DFT results

Formula  Theory  Largest atomic moment [μB]  Magnetisation [T]  Lead of parallel spins over the best other order [meV per magnetic atom]  expt.
double perovskite Ca2MnO6Re  r²SCAN+rVV10  3.81  0.00  -26  ordered moment = 4.35 μB (monoclinic double perovskite, for Mn, 2 K, neutron powder diffraction)